## NbRh in No. 123
HSE06 results
remark: without LO-TO splitting
highest optical phonon frequency at Γ: 224 cm⁻¹

## SnO2 in Pbca, +1.5% biaxial strain in the (001) plane, other dimensions held
PBEsol results
remark: without LO-TO splitting
highest optical phonon frequency at Γ: 673 cm⁻¹
lab value: unstrained SnO2 (rutile (cassiterite), P42/mnm): highest zone-centre phonon 773 cm⁻¹ (Raman)